## alpha-PbO (P4/nmm)
r²SCAN+rVV10 results
atomic volume: 19.7 Å³/atom
measured: volume = 19.67 Å³/atom (182 K, diffraction)